DFT results

Compound & Space group & System & Functional & Remark & Result & observed \\
\hline
hexagonal In2BP3O12 & P63/m, #176 & at the r2SCAN geometry & r2SCANh & - & calculated smallest valence-to-conduction band separation at the same k-point 5.81 eV & - \\
gamma-copper(I) chloride & - & - & r2SCAN+D4 & without LO-TO splitting & top zone-centre optical mode 164 1/cm & highest zone-centre phonon 166 cm⁻¹ (4.2 K, inelastic neutron scattering) \\
monoclinic Cs2SnP2Se6 & P21/c, #14 & - & HSE06, corrected for spin-orbit coupling & - & calculated smallest valence-to-conduction band separation at the same k-point 2.81 eV & band gap 2.06 eV (monoclinic) \\
orthorhombic BaSO4 (barium sulfate) & Pnma, #62 & - & DFT-LDA & - & atomic volume 13.6 Å³ per atom & volume 14.45 Å³/atom (diffraction) \\
tetragonal HfAg & P4/nmm, #129 & - & SCAN & - & atomic volume 18.9 Å³ per atom & - \\
monoclinic TaCl5 (tantalum pentachloride) & C2/m, #12 & - & BLYP & it relaxed far from the starting structure & atomic volume 130.7 Å³ per atom & volume 26.38 Å³/atom (193 K, diffraction) \\
D03 triiron silicide & - & - & BLYP & - & isotropic modulus of rigidity 73.8 GPa; tensile modulus (isotropic) 196 GPa; isotropic Poisson's ratio 0.331; elastic stiffness coefficient c11 248 GPa; elastic stiffness coefficient c12 166 GPa; elastic stiffness coefficient c13 166 GPa & shear modulus 88 GPa (experimental value quoted from Rausch and Kayser), Young's modulus 203.07 GPa, C11 232 GPa (single crystal, 293 K, ultrasonic), C12 156 GPa (single crystal, 293 K, ultrasonic) \\
orthorhombic K4Nb2S11 & Pca21, #29 & - & HSE & - & enthalpy of formation -1.01 eV/atom & - \\
tetragonal HoAu2 & I4/mmm, #139 & - & LAK & - & enthalpy of formation -0.88 eV/atom & - \\
rhombohedral K3B6O10Cl (KBOC) & R3m, #160 & - & optB86b-vdW & - & atomic volume 13.0 Å³ per atom & volume 12.99 Å³/atom (296 K, diffraction) \\
double perovskite barium magnesium tungstate & Fm-3m, #225 & - & vdW-DF3-opt2 & - & lattice parameter a 8.104 Å & a = 8.098 Å \\
chiolite Na5Al3F14 & - & - & SCAN & - & lattice parameter a 6.917 Å; unit cell dimension c 10.293 Å & a = 7.02, c = 10.38 Å (K7_5) \\
rock-salt titanium carbide & - & - & r2SCAN+rVV10 & - & elastic stiffness coefficient c33 543 GPa; elastic stiffness coefficient c44 189 GPa; elastic stiffness coefficient c66 189 GPa & C44 178 GPa (halite, single crystal) \\
AgNbO3 & Pbcm & on the r2SCAN structure & G₀W₀@r2SCAN & - & calculated bandgap 3.30 eV & optical gap 2.8 eV (roughly, at an unstated temperature, by optical absorption, on a polycrystal) \\
rock-salt lead telluride & Fm-3m, #225 & - & MS2 & - & P-wave velocity 3.10 km/s; v_T 1.81 km/s; characteristic Debye temperature Θ 175 K & longitudinal speed of sound 2.91 km/s (300 K, ultrasonic pulse-echo), transverse speed of sound 1559 m/s, Debye temperature 125 K (cubic, single crystal) \\
Ta4AlC3 & P63/mmc & - & r2SCAN0 & - & enthalpy of formation -0.67 eV/atom & - \\
alpha-strontium metasilicate & - & - & vdW-DF3-opt2 & - & atomic volume 14.9 Å³ per atom & volume 14.87 Å³/atom (293 K, diffraction) \\
tetragonal RbSn2Br5 & I4/mcm, #140 & geometry optimized at the r²SCAN+rVV10 level & HSE06 with spin-orbit coupling & - & calculated smallest valence-to-conduction band separation at the same k-point 3.15 eV & optical gap 3.2 eV (powder, optical spectroscopy) \\
cubic CeSn3 & Pm-3m, #221 & - & BEEF-vdW & - & elastic stiffness coefficient c33 81.1 GPa; elastic stiffness coefficient c44 38.8 GPa; elastic stiffness coefficient c66 38.8 GPa & - \\
vacancy-ordered double perovskite cesium hexabromostannate & - & - & GGA-PBEsol & - & enthalpy of formation -1.26 eV/atom & - \\
cubic Ru2VGe & Fm-3m, #225 & - & r2SCAN+D3 & - & magnetic moment 0.25 μB per atom & - \\
orthorhombic Ba8Sn4S15 & Pca21, #29 & geometry optimized at the r²SCAN+rVV10 level & HSE & - & calculated bandgap 2.84 eV & band gap 2.31 eV (orthorhombic) \\
monoclinic Pb2O3 (lead sesquioxide) & P21/c, #14 & at the r2SCAN geometry & r2SCAN0 & - & calculated smallest valence-to-conduction band separation at the same k-point 3.06 eV & - \\
η-TiNi3 & P63/mmc, #194 & - & optB86b-vdW & - & incompressibility 205 GPa & - \\
orthorhombic Cd4P2I3 & Pbca, #61 & - & vdW-DF2 & - & lattice parameter a 13.238 Å; length of lattice vector b 13.460 Å; unit cell dimension c 13.293 Å & a = 12.654, b = 12.89, c = 12.725 Å (diffraction, on the paper's own axes) \\
orthorhombic PbVO3Cl & Pnma, #62 & - & HSEsol & - & calculated smallest valence-to-conduction band separation at the same k-point 3.39 eV & band gap 2.25 eV (powder, diffuse reflectance) \\
CaC2-type lutetium dicarbide & - & - & r²SCAN & - & lattice parameter a 3.566 Å; unit cell dimension c 6.033 Å & a = 3.563, c = 5.964 Å (diffraction) \\
cadmium chromium selenide spinel & - & - & r2SCAN0 & - & calculated smallest valence-to-conduction band separation at the same k-point 2.68 eV & band gap 1.16 eV (20 K) \\
V4O7 & P-1 & - & r2SCAN+D4 & - & calculated bandgap 0.00 eV & band gap 0.15 eV \\
Heusler Rh2MnGe & Fm-3m & - & PBE0 & - & enthalpy of formation -0.83 eV/atom & - \\
monoclinic violet tungsten oxide & - & - & HSEsol & - & lattice parameter a 13.949 Å; length of lattice vector b 3.754 Å; unit cell dimension c 17.583 Å; β angle 110.55 degrees & a = 18.329, b = 3.784, c = 14.037 Å (polycrystal, powder X-ray diffraction, on the paper's own axes) \\
trigonal EuZn2P2 & P-3m1, #164 & - & PBE+D3 & - & atomic volume 18.9 Å³ per atom & - \\